hexagonal hafnium(III) nitride (P63/mmc, hexagonal) (-1.6% uniaxial deformation along [0001]) was studied in PBEsol, where its calculated band gap equals 0.00 eV. As measured, unstrained HfN (Fm-3m) has a band gap of 0 eV (a metal, no gap).
antifluorite dipotassium monoxide was studied in GW (G₀W₀@PBE), where its calculated band gap equals 3.26 eV.
Within rev-vdW-DF2, triclinic Se5S (P1, triclinic) (+2% strain along the [001] axis, no transverse cell relaxation) is found to have a calculated band gap of 0.55 eV.
Within B3LYP, tetragonal Al2PAs (P-4m2, tetragonal) is found to have a calculated band gap of 2.76 eV.
tetragonal KLiH2S2 (P-4m2, tetragonal) was studied in PBE0@PBE, where its calculated band gap equals 4.87 eV.
hexagonal gallium mononitride (P63/mmc, hexagonal) (pressurized to 10 GPa) was studied in PBEsol, where its calculated band gap equals 1.90 eV. As measured, GaN (hexagonal) at ambient pressure has a band gap of 3.4 eV (298 K, direct, approximate).
Within HSE06, cubic yttrium(III) fluoride (Pm-3m, cubic) (relaxed from Pm-3m) is found to have a calculated band gap of 9.27 eV.
CsPbCl2Br perovskite (P4/mmm, tetragonal) (-1% uniaxial deformation along [100]) was studied in GW (G₀W₀@PBE), where its calculated band gap equals 2.64 eV. As measured, unstrained CsPbCl2Br (alloy, Pnma) has a band gap of 2.88 eV.
Within r2SCAN, orthorhombic titanium monosilicide (Cmmm, orthorhombic) (+1.6% biaxial strain parallel to (010)) is found to have a calculated band gap of 0.00 eV. When unstrained TiSi (Pnma) is measured, the band gap is 0 eV (metallic, no gap).
Within PBE, Y10Ge3Si3 (P-62m) (-0.75% uniaxial strain along [0001]) is found to have a calculated band gap of 0.00 eV.
PtFeNi2 (R3m) was studied in PBE, where its calculated band gap equals 0.00 eV.
MgZnSe2 (P3m1) (+1.6% biaxial strain in the (0001) plane) was studied in r2SCAN, where its calculated band gap equals 2.12 eV.
monoclinic Y3Sc2BN6 (Cm, monoclinic) was studied in r2SCAN, where its calculated band gap equals 0.94 eV.
Within PBE0, cubic ScAl3N4 (P-43m, cubic) is found to have a calculated band gap of 5.20 eV.
high quartz (silicon(IV) oxide) was studied in HSE06@PBE, where its calculated band gap equals 7.62 eV. In experiments on SiO2 (amorphous, fused silica), the band gap is 8.7 eV.
Within PBE+D3(BJ), monoclinic Li2H2OSe (Pm, monoclinic) is found to have a calculated band gap of 2.02 eV.
monoclinic lithium gallium disulfide (P21, monoclinic) (+3.6% uniaxial deformation along [100]) was studied in HSE06@PBE, where its calculated band gap equals 3.35 eV. Experimentally, unstrained LiGaS2 (orthorhombic Pna21) has a band gap of 4.15 eV (single crystal, optical absorption).
tetragonal SnGe3Se8 (P-4, tetragonal) was studied in WC, where its calculated band gap equals 1.32 eV.
Ge3SSeTe (Imm2) was studied in PBE (remark: doubtful: the gap is so narrow that the bands may be crossed or inverted), where its calculated band gap equals 0.02 eV.
A 2D form of WMo3SSe7 (strained -2% along both in-plane axes) was studied in HSE06@PBE, where its calculated band gap equals 2.10 eV.
Within PBE0, tetragonal Pb2SrCaTi4O12 (I4/mmm, tetragonal) is found to have a calculated band gap of 4.00 eV.
Within PBE, trigonal Na6S5O (P31m, trigonal) (-0.5% biaxial strain parallel to (0001)) is found to have a calculated band gap of 0.95 eV.
Within PBE+D3(BJ), triclinic CsRbLu2Se4 (P-1, triclinic) (C2/m-type ordering) is found to have a calculated band gap of 1.94 eV.
Within r2SCAN, orthorhombic Ta2VTiSi4 (Pmm2, orthorhombic) (applied [010]–[001] shear of +6.75%) is found to have a calculated band gap of 0.00 eV.